| Crystal | Symmetry | System | Theory | Remark | Result | experimental value |
|---|---|---|---|---|---|---|
| IrNi<sub>3</sub>Si<sub>4</sub> | Pm | - | GFN1-xTB (tight binding) | doubtful: it relaxed to a cell whose proportions differ from the given one's by over 8% | volume per atom 14 Å³/atom | - |
| Pd | Fm-3m | - | PBE | - | density of electronic states g(E) within roughly 0.2 eV on either side of the Fermi level 2.245 states/eV per atom; Fermi-surface average of v<sub>F</sub> 2.749 10⁵ m/s; G<sub>VRH</sub> 42.90 GPa; VRH Young's modulus 118.7 GPa; stiffness matrix element C11 201.2 GPa; stiffness matrix element C12 153.3 GPa | shear modulus = 43.6 GPa (fcc, 298 K, annealed), Young's modulus = 121 GPa (isotropic mean value), C11 = 234.1 GPa (fcc, 0 K), C12 = 176 GPa (cubic, single crystal, 298 K, adiabatic) |
| Bi<sub>2</sub>FeAlO<sub>6</sub> | P4/mmm | at 3 GPa | optB88-vdW | - | density of electronic states g(E) within roughly 0.2 eV on either side of the Fermi level 0.327 states/eV per atom; spin polarization around the Fermi energy -60.85 % | - |
| Tl<sub>3</sub>AsSe<sub>2</sub>S | Cm | at 8 GPa | PBEsol | - | a-axis length 6.871 Å; b lattice parameter 9.001 Å; c 5.737 Å; calculated density 9.221 g/cm^3; mean nearest-neighbour (NN) spacing 2.587 Å | - |
| MnPS3 | C2/m | -1.6% biaxial strain in the (001) plane | LDA | - | net magnetization 0.0 μB per atom | - |
| TiMo<sub>3</sub>N<sub>4</sub> | P-6m2 | - | PET-MAD-S 1.6 (machine-learned potential) | - | ΔH<sub>f</sub> -0.9 eV atom⁻¹ | - |
| InAlPAs | Pmm2 | +4.5% shear strain between [100] and [001] | PBEsol | - | calculated minimum direct energy gap 0.958 eV | - |
| W3MoSe4Te4 | Pmm2 | -1.5% biaxial strain in the (010) plane | PBE+D3(BJ) | - | first-shell Mo bond distance (max.) 2.702 Å; strain component in the direction normal to (010) 0.761 % | - |
| SiGe<sub>2</sub>N<sub>4</sub> | P2<sub>1</sub>/m | +1% biaxial strain in the (010) plane | PET-OMat-S (machine-learned potential) | - | volume per atom 12 Å³/atom | - |
| wurtzite cadmium selenide | - | +1% uniaxial strain along [0001] | Stillinger-Weber (force field) | without LO-TO splitting | highest optical phonon frequency at Γ 259 cm^-1 | - |
| W2MoO9 | Cmmm | -2.4% uniaxial strain along [010] | HSE06@PBE | - | calculated minimum direct energy gap 2.610 eV | - |
| BaSr<sub>2</sub>Ti<sub>3</sub>O<sub>9</sub> | P4/mmm | - | r2SCAN+rVV10 | doubtful: it includes the strain energy of another functional's geometry | ΔH<sub>f</sub> -3.6 eV atom⁻¹ | - |
| NiClI | - | 2D sheet | PBE | doubtful | conduction band minimum below the vacuum level 4.4 eV | - |
| Pt2Ni2GeSi3 | Pm | +1.5% uniaxial strain along [010], other dimensions held | PET-OMat-S (machine-learned potential) | - | energy relative to the unstrained structure 1.765 meV atom⁻¹; uniaxial tensile stress (negative in compression) 2.716 GPa | - |
| YSc<sub>6</sub>InN<sub>8</sub> | C2/m | -1.5% biaxial strain in the (001) plane | PBEsol | - | a-axis length 10.03 Å; b lattice parameter 4.494 Å; c 9.112 Å; calculated density 5.266 g/cm^3; mean nearest-neighbour (NN) spacing 2.216 Å; d<sub>min</sub>(Y–first shell) 2.247 Å | - |
| wurtzite silver(I) bromide | P6<sub>3</sub>mc | - | HSE06@PBE | - | calculated minimum direct energy gap 2.323 eV | AgBr (phase not stated): smallest direct gap = 4.44 eV (4.2 K, exciton peak plus binding energy, optical absorption) |
| MnFeCo4Ni2 | P3m1 | +1% biaxial strain in the (0001) plane | PET-OMat-S (machine-learned potential) | - | energy relative to the unstrained structure 2.705 meV atom⁻¹; mean in-plane stress σ<sub>∥</sub> (positive = tensile) 3.845 GPa | - |
| Ti<sub>6</sub>AlSiC<sub>4</sub> | P-6m2 | +2% biaxial strain in the (0001) plane | PBE | - | energy relative to the unstrained structure 11.51 meV atom⁻¹; mean in-plane stress σ<sub>∥</sub> (positive = tensile) 7.362 GPa | - |
| Hg<sub>4</sub>Zn<sub>4</sub>S<sub>7</sub>Se | P3m1 | -4.5% uniaxial strain along [0001] | PBE | - | a-axis length 4.110 Å; c 25.65 Å; calculated density 6.053 g/cm^3; mean nearest-neighbour (NN) spacing 2.434 Å; d<sub>min</sub>(Zn–first shell) 2.324 Å; first-shell Zn bond distance (max.) 2.482 Å | - |
| TaTiO4 | Cmmm | +0.75% biaxial strain in the (100) plane | WC | - | net magnetization 0.1 μB per atom | - |
| CsCl-type LiAu | Pm-3m | - | LAK | - | density of electronic states g(E) within roughly 0.2 eV on either side of the Fermi level 0.205 states/eV per atom | - |
| NbMoCN | P3m1 | -1.2% biaxial strain in the (0001) plane | PET-MAD-S 1.6 (machine-learned potential) | - | energy relative to the unstrained structure 4.504 meV atom⁻¹; mean in-plane stress σ<sub>∥</sub> (positive = tensile) -5.442 GPa | - |
| NiSi<sub>3</sub>P<sub>4</sub> | I-42m | - | PBEsol | - | a-axis length 5.163 Å; c 10.35 Å; calculated density 3.211 g/cm^3; mean nearest-neighbour (NN) spacing 2.191 Å | a = 5.155, c = 10.345 Å (tetragonal famatinite type, 300 K, powder XRD) |
| InGaAlSb<sub>3</sub> | P3m1 | - | SevenNet-0 (machine-learned potential) | - | bulk modulus 41 GPa | - |
| L12 LuGa<sub>3</sub> | - | - | PET-OMAD-S (machine-learned potential) | - | longitudinal sound velocity v<sub>l</sub> (polycrystalline) 3.599 km/s; transverse sound velocity v<sub>t</sub> of the polycrystalline aggregate 1.937 km/s; θ<sub>D</sub> from elastic constants 246.5 K | Debye temperature = 232 K (cubic AuCu3-type, single crystal, calorimetric, specific heat) |
| MnAgP | P-62m | - | PBE | not the ground state | volume per atom 16 Å³/atom | - |
| orthorhombic SrMgHfZrO6 | Pmm2, #25 | - | PBEsol | - | ΔH<sub>f</sub> -3.2 eV atom⁻¹ | - |
| In6AlP4As3 | R3m | -0.5% uniaxial strain along [0001] | PET-OMat-S (machine-learned potential) | - | volume per atom 27 Å³/atom | - |
| Li<sub>2</sub>CuS<sub>2</sub> | P-4m2 | P-4m2 order with 67% unlike pairs | PET-OMAD-S (machine-learned potential) | - | volume per atom 16 Å³/atom | - |
| NbWAl6 | P4/mmm | at 12 GPa | PBEsol | - | frequency of the lowest Γ-point optical mode (negative values denote imaginary frequencies) 136.8 cm^-1 | - |
| TaNbC<sub>2</sub> | P4/mmm | - | PET-OMAD-S (machine-learned potential) | - | G<sub>VRH</sub> 142.4 GPa; VRH Young's modulus 367.1 GPa; stiffness matrix element C11 471.3 GPa; stiffness matrix element C12 264.6 GPa; stiffness matrix element C13 132.9 GPa; stiffness matrix element C33 603.0 GPa | - |
| Na<sub>5</sub>F<sub>3</sub>Cl<sub>2</sub> | R-3m | at 3 GPa | r2SCAN | - | volume per atom 15 Å³/atom | - |